Calculated properties

- InSrH3 (Pm-3m): GGA-PBEsol (remark: without LO-TO splitting) top optical phonon 509 cm⁻¹
- ZnHgTe2 (R3m), (0001) in-plane biaxial strain of -2%: PET-OMAD-S (machine-learned potential) (remark: without LO-TO splitting) top optical phonon 177 cm⁻¹
- Ge3Si (P3m1): rev-vdW-DF2 (remark: without LO-TO splitting) top optical phonon 382 cm⁻¹
- MgZnO2 (R3m): GGA-PBEsol (remark: without LO-TO splitting) top optical phonon 542 cm⁻¹
- zinc-blende GaN (F-43m), +2.4% biaxial strain in the (001) plane, other dimensions held: PBE+D3(BJ)-ATM (remark: without LO-TO splitting) top optical phonon 495 cm⁻¹ [experimental value: unstrained GaN (F-43m): highest zone-centre phonon = 552 cm⁻¹]
- CdMnS2 (I-42d): SevenNet-0 (machine-learned potential) (remark: without LO-TO splitting) top optical phonon 277 cm⁻¹
- SnGeO4 (Cmmm): revPBE (remark: without LO-TO splitting) top optical phonon 725 cm⁻¹
- CsCl-type SrCd: MACE-MPA-0 (machine-learned potential) (remark: without LO-TO splitting) top optical phonon 91 cm⁻¹
- bismuth arsenide (R3m), in the BiSb lattice: PET-OMAD-S (machine-learned potential) (remark: without LO-TO splitting) top optical phonon 145 cm⁻¹
- tungstia (R-3c): GGA-PBE (remark: without LO-TO splitting) top optical phonon 1035 cm⁻¹
- SrHfO3 (R3m): GGA-PBEsol (remark: without LO-TO splitting) top optical phonon 598 cm⁻¹
- Cr3Si-type Mo3Os, (001) in-plane biaxial strain of +1.2%: PET-OMat-S (machine-learned potential) (remark: without LO-TO splitting) top optical phonon 264 cm⁻¹
- ZB gallium monoarsenide, (001) in-plane biaxial strain of +1%: GGA-PBE (remark: without LO-TO splitting) top optical phonon 253 cm⁻¹ [experimental value: unstrained GaAs (F-43m): highest zone-centre phonon = 269 cm⁻¹ (far-infrared ellipsometry)]
- TiRuO4 (P21/c): MACE-MPA-0 (machine-learned potential) (remark: without LO-TO splitting) top optical phonon 609 cm⁻¹
- ScBN2 (P-6m2): rev-vdW-DF2 (remark: without LO-TO splitting) top optical phonon 951 cm⁻¹
- ScIn2GaO6 (R3), (0001) in-plane biaxial strain of -3.6%: GGA-PBE (remark: without LO-TO splitting) top optical phonon 642 cm⁻¹
- NbTiN2 (C2): PET-OMat-S (machine-learned potential) (remark: without LO-TO splitting) top optical phonon 603 cm⁻¹
- α-quartz silicon(IV) oxide (P3_221), (0001)-plane biaxial strain: -4.5%, cell clamped out of plane: GGA-PBEsol (remark: without LO-TO splitting) top optical phonon 1129 cm⁻¹ [experimental value: unstrained SiO2 (P3221): highest zone-centre phonon = 1157 cm⁻¹ (1.5 K, infrared reflectivity fit)]
- In2GaAlO6 (P-6m2), (0001) in-plane biaxial strain of -1%: GGA-PBE (remark: without LO-TO splitting) top optical phonon 687 cm⁻¹
- tungsten(IV) selenide, freestanding sheet: r²SCAN (remark: without LO-TO splitting) top optical phonon 308 cm⁻¹
- BC2N (P222_1), (010) in-plane biaxial strain of -0.8%: GGA-PBE (remark: without LO-TO splitting) top optical phonon 1240 cm⁻¹
- CdHgSTe (R3m), (0001) in-plane biaxial strain of +3%: Stillinger-Weber (force field) (remark: without LO-TO splitting) top optical phonon 311 cm⁻¹
- LuGa3 (Pm-3m): r²SCAN (remark: without LO-TO splitting) top optical phonon 186 cm⁻¹
- SnMoS4 (P-6m2): vdW-DF-C09 (remark: without LO-TO splitting) top optical phonon 424 cm⁻¹